Computed values

Within PET-OMat-S (machine-learned potential), Ta5VSi4 in P4/m is found to have a cell volume per atom of 15 Å³ per atom.
Nb2PtAl3 in R-3m was studied in r2SCAN+SOC, where its cell volume per atom equals 16 Å³ per atom.
Within PET-OMat-S (machine-learned potential), Zr2TiWSi4 in Pm (under biaxial strain of +1.5% in the (001) plane) is found to have a cell volume per atom of 16 Å³ per atom.
ThSi2-type YSi2 (under biaxial strain of +3.6% in the (001) plane) was studied in DFT (LDA), where its cell volume per atom equals 19 Å³ per atom. Experiment gives unstrained YSi2 (P6/mmm) a volume of 17.71 Å³/atom (diffraction).
BSF in Amm2 was studied in r2SCAN+D3(BJ) (remark: doubtful: two programs disagree under rev-vdW-DF2), where its cell volume per atom equals 17 Å³ per atom.
ordered CaAu5Al0.5Ga0.5 in P-4m2 was studied in SevenNet-0 (machine-learned potential), where its cell volume per atom equals 20 Å³ per atom.
Within rev-vdW-DF2, HfSnS3Se in Cm (-0.8% [010] uniaxial strain) is found to have a cell volume per atom of 24 Å³ per atom.
Ti4MoSi3 in Cmmm (at 6 GPa) was studied in DFT (r2SCAN), where its cell volume per atom equals 14 Å³ per atom.
Within BEEF-vdW, Ag3Hg2F7 in I4/mmm (at 16 GPa) is found to have a cell volume per atom of 14 Å³ per atom.
skutterudite LaOs4As12 (-0.8% [111] uniaxial strain) was studied in DFT-PBEsol, where its cell volume per atom equals 18 Å³ per atom.
Within DFT (r2SCAN), Au2PdAg in Fm-3m is found to have a cell volume per atom of 17 Å³ per atom.
Within PET-OMat-S (machine-learned potential), V4CrCo3 in P4/mmm is found to have a cell volume per atom of 12 Å³ per atom.